First-principles data

[DFT-r2SCAN] Ca2 Li1 Np1 O6 (No. 14): volume per atom = 12.8 Å3/atom
[rev-vdW-DF2] ordered In₀.₅Al₀.₅PS₄ (No. 16): volume per atom = 26.8 Å3/atom
[DFT-r2SCAN] SrMgIn8 (P4/m): volume per atom = 26.6 Å3/atom
[r2SCAN+D4] BiSeBr (bismuth selenobromide) (No. 31): volume per atom = 31.1 Å3/atom
[r2SCAN+rVV10] MoO₂F₂ (molybdenum difluoride dioxide) (No. 63): volume per atom = 12.6 Å3/atom
[DFT-r2SCAN] NaCa2N (P63/mmc): volume per atom = 27.0 Å3/atom
[rev-vdW-DF2] alpha-zinc dichloride: volume per atom = 24.6 Å3/atom [measured: ZnCl2 (P21/c): volume 25.33 Å³/atom (diffraction)]
[DFT-r2SCAN] In1 Sr1 Zn1 (No. 194): volume per atom = 27.4 Å3/atom
[r2SCAN+rVV10] Bi4SnSe7 (P-3m1): volume per atom = 28.7 Å3/atom
[DFT-HSE06] Ba1 N1 Nb1 O2 (No. 28): volume per atom = 13.8 Å3/atom
[r2SCAN+rVV10] K1 Te3 Zr2 (No. 187): volume per atom = 28.5 Å3/atom
[HSE06+D3] As1 Ca2 I1 (No. 166): volume per atom = 29.1 Å3/atom [measured: volume 31.10 Å³/atom (diffraction)]